Computed values

LaRuRhP2 in I-4m2
functional: DFT (PBEsol)
B_0: 126 GPa

ordered ZrTa0.5Nb0.5O4F in P2, +1.5% biaxial strain in the (001) plane
functional: PET-OMAD-S (machine-learned potential)
lowest optical phonon frequency at Γ (imaginary shown as negative): 97.04 cm⁻¹

ScInBiO2 in I4mm, -1.2% biaxial strain in the (001) plane
functional: MACE-MPA-0 (machine-learned potential)
total energy per atom referenced to zero strain: 2.314 meV per atom
mean in-plane normal stress in the tension-positive convention: -1.690 GPa

Cu2IrAg in P4/mmm
functional: DFT (PBEsol)
lowest optical phonon frequency at Γ (imaginary shown as negative): 24.52 cm⁻¹

La2NiTe in R-3m
functional: DFT (PBEsol)
volume per atom: 28.4 Å^3/atom

ZnSiO3 in C2/m
functional: DFT (PBEsol)
static relative permittivity: 14.1

BaSrMgAs2 in Cmc21
functional: DFT (PBEsol)
speed of sound (shear waves, polycrystal): 2.365 km/s
elastic Debye temperature θ_D: 252.4 K

PbAg2Se2 in P-3m1
functional: BLYP
remark: doubtful
orientationally averaged effective hole mass (harmonic average): 0.879 m0

TiZn2Si in P4/mmm
functional: DFT (PBEsol)
volume per atom: 13.8 Å^3/atom

ScCd2 in P6/mmm, on the lattice of ScZn2
functional: BEEF-vdW
density of electronic states g(E) within roughly 0.2 eV on either side of the Fermi level: 0.763 states/eV per atom
average band velocity magnitude at E_F: 4.444 10⁵ m/s

Al4SiC4 in P63mc, +2.25% uniaxial strain along [11-20], other dimensions held
functional: DFT-LDA
calculated energy band gap: 0.98 eV
experiment: unstrained Al4SiC4 (hexagonal wurtzite-type Al4SiC4, P63mc): band gap = 2.5 eV (phase modulated spectroscopic ellipsometry)

zinc blende MgSe in F-43m, +2.25% biaxial strain in the (111) plane
functional: DD-r²SCANH
calculated lowest direct bandgap: 4.164 eV
experiment: unstrained MgSe (zincblende, F-43m): band gap = 4.0 eV

MnOsAl in P4/nmm, +2% uniaxial strain along [100]
functional: PET-OMat-S (machine-learned potential)
volume per atom: 12.9 Å^3/atom

Ta3AsP2 in P-6m2
functional: mBEEF
volume per atom: 15.8 Å^3/atom

Sr2Fe2OS2F2 in I4/mmm
functional: PBEsol+SOC
total magnetic moment per atom: 0.86 μB/atom

PdRh3Co6 in Amm2
functional: PET-OMat-S (machine-learned potential)
enthalpy of formation: 0.06 eV atom⁻¹

TaMo3S4Se4 in P3m1
functional: r²SCAN+D3(BJ)
volume per atom: 19.5 Å^3/atom

CdAsSe3 in R-3, on the lattice of CdPSe3
functional: HSE06+D3(BJ)
calculated energy band gap: 1.92 eV

HfO2 in P42/nmc
functional: DFT (PBEsol)
remark: doubtful: two programs disagree under PBEsol
average lattice thermal conductivity at 300 K: 4.599 W m-1 K-1
κ_L perpendicular to c at 300 K: 4.943 W m-1 K-1
direction-averaged lattice contribution to the thermal conductivity at 300 K with every element isotopically pure: 4.603 W m-1 K-1
experiment: HfO2 (phase not stated): thermal conductivity = 1.1 W/(m K) (298 K), thermal conductivity = 1.73 W/(m K) (ceramic, density 9.0 g/cm3)

LaYGa2Si2 in P-3m1
functional: MS2
density of electronic states g(E) within roughly 0.2 eV on either side of the Fermi level: 0.202 states/eV per atom

Sr4GeTeI2 in P2/m, -3% uniaxial strain along [100]
functional: DFT (PBEsol)
remark: without LO-TO splitting
top zone-centre optical mode: 165 cm⁻¹

gamma-InSe in R3m, at 1.5 GPa
functional: PBEsol on HSE06 bands with spin–orbit coupling
mean mobility of electrons over crystal directions at 300 K: 1289 cm2/V·s
mobility of electrons within the basal plane at T = 300 K: 1047 cm2/V·s
μ_e,∥c (300 K): 1775 cm2/V·s
Tr(μ_h)/3 at T = 300 K: 159.8 cm2/V·s
hole mobility in the ab plane at 300 K: 47.26 cm2/V·s
hole mobility parallel to c at T = 300 K: 384.8 cm2/V·s
experiment: InSe (R3m): electron mobility = 1390 cm²/(V s) (3.2e+14 carriers per cm³, in the basal plane, 295 K, Hall mobility, Hall effect); InSe (phase not stated) at ambient pressure: hole mobility = 5 cm²/(V s)

9R Cu
functional: PET-OMAD-S (machine-learned potential)
volume per atom: 11.3 Å^3/atom
experiment: Cu (Fm-3m): volume = 11.49 Å³/atom (180 K, diffraction)

CdPb5S2Se4 in P1
functional: HISS+SOC
calculated energy band gap: 0.81 eV